Q: What does PBEsol give for Bi2AlS4I (No. 12)?
A: The mean distance from the Al site to its 6 nearest neighbours is 2.462 Å.

Q: What does MACE-MPA-0 (machine-learned potential) give for La3Al4Ge2 (No. 12)?
A: The energy of formation is -0.6 eV/atom.

Task: estimate the BEEF-vdW result for PbSi6CGe6 (Cm).
Answer: calculated band gap 0.0 eV

Task: estimate the PBEsol result for Nb6C (No. 162).
Answer: volume 16 Å³/atom

Task: estimate the r²SCAN result for KAg2TlSe2 (No. 164).
Answer: calculated smallest direct gap 0.429 eV

Task: estimate the r²SCAN result for stannite Cu2ZnGeSe4 (I-42m) (+1.5% biaxial strain in the (110) plane).
Answer: calculated band gap 0.0 eV
As measured, unstrained Cu2ZnGeSe4 (I-4) has a band gap of 1.38 eV (powder, diffuse reflectance).

Task: estimate the r2SCAN+SOC result for Ti2Sn (No. 194) (remark: doubtful: the average over energy may be far from the value at the Fermi level itself, and can even change the other way).
Answer: density of states within about 0.2 eV of the Fermi level 0.470 states/eV per atom

Task: estimate the PET-OMat-S (machine-learned potential) result for Y2Pt10Cd3Ga (No. 38).
Answer: bulk modulus 155 GPa

Q: What does HSEsol give for CrWB4 (P6/mmm)?
A: The density of states within about 0.4 eV of the Fermi level is 0.243 states/eV per atom, the spin polarisation near the Fermi level is 11.63 % and the largest spin moment on one atom is 2.494 μB.

Task: estimate the rev-vdW-DF2 result for TaW3Se7Te (P3m1).
Answer: density of states within about 0.4 eV of the Fermi level 0.272 states/eV per atom

Q: What does r²SCAN give for TaV3Ni4 (No. 25) (at the lattice parameters of TaV3Pd4)?
A: The mean distance to the nearest neighbour is 2.556 Å and the mean distance from the Ni site to its 14 nearest neighbours is 2.848 Å.

Q: What does BLYP give for In2AlAs3 (No. 139)?
A: The density of states within about 0.2 eV of the Fermi level is 0.520 states/eV per atom.

Task: estimate the PBEsol+D3(BJ) result for C4H6Te2 (No. 43).
Answer: volume 14 Å³/atom

Q: What does HSE06+D3 give for Sb2Sc2Se3Te3 (R3m) (-1.5% biaxial strain in the (0001) plane)?
A: The lattice constant a is 3.979 Å, the lattice constant c is 59.22 Å, the density is 5.848 g/cm³, the mean distance to the nearest neighbour is 2.812 Å, the shortest distance from Se to its first shell of neighbours is 2.658 Å and the longest distance from Se to its first shell of neighbours is 3.077 Å.

Task: estimate the PET-OMat-S (machine-learned potential) result for RhCo2CuAl4 (R-3m).
Answer: volume 13 Å³/atom

Q: What does MACE-MPA-0 (machine-learned potential) give for Al3BN3Sb (No. 38)?
A: The energy of formation is -0.6 eV/atom.

Q: What does r²SCAN give for FeIn5 (No. 140)?
A: The volume is 23 Å³/atom.

Q: What does PBEsol+D3(BJ) give for Ba3Ag3Cd2InGe6 (No. 22) (strained +3.38% in shear between [010] and [100])?
A: The density of states within about 0.4 eV of the Fermi level is 0.281 states/eV per atom.

Q: What does rSCAN give for a 2D form of Tl3Ga3Se4Te2?
A: The calculated smallest direct gap is 0.806 eV.

Task: estimate the rVV10 result for AgSbS16F6 (No. 15) (remark: doubtful).
Answer: mean electron mass 2.61 m_e

Q: What does PBEsol give for CaLa2PbO6 (No. 148)?
A: The bulk modulus is 86 GPa.

Q: What does r²SCAN give for Hf3Zr3GeSi2 (No. 189) (biaxial ε∥ = +0.5%, (11-20) plane)?
A: The volume is 20 Å³/atom.

Task: estimate the PET-OMat-S (machine-learned potential) result for W5V2 (No. 139).
Answer: bulk modulus 259 GPa

Q: What does PBEsol give for LiSmS2 (No. 227)?
A: The density of states within about 0.4 eV of the Fermi level is 1.872 states/eV per atom, the spin polarisation near the Fermi level is 99.70 %, the largest spin moment on one atom is 5.213 μB and the energy relative to the R-3m order is 14.06 meV/atom.

Task: estimate the PBEsol result for Ca2BiNbO6 (No. 12).
Answer: mean electron mass 0.47 m_e

Q: What does LDA give for SeOH2 (No. 29) (at 4.5 gigapascals)?
A: The calculated smallest direct gap is 1.810 eV.

Q: What does PBEsol give for Sc3RuCo2Ga3 (No. 189)?
A: The volume is 15 Å³/atom.

Q: What does HSE06 give for Ge3Si4C5 (No. 156)?
A: The density of states within about 0.4 eV of the Fermi level is 0.124 states/eV per atom.

Q: What does WC give for Zr4P (No. 221)?
A: The density of states within about 0.2 eV of the Fermi level is 1.114 states/eV per atom.

Q: What does rVV10 give for mercury(II) molybdate (No. 88)?
A: The lowest optical phonon at the zone centre (negative if imaginary) is 71.16 cm⁻¹.

Task: estimate the MACE-MPA-0 (machine-learned potential) result for PdCu2Al3 (P4/mmm).
Answer: shear modulus (Hill average) 31.85 GPa, Young's modulus (Hill average) 88.22 GPa, elastic constant C11 132.0 GPa, elastic constant C12 122.7 GPa, elastic constant C13 118.0 GPa and elastic constant C33 183.4 GPa

Q: What does PBEsol+SOC give for VIr7 (No. 187)?
A: The density of states within about 0.2 eV of the Fermi level is 0.887 states/eV per atom.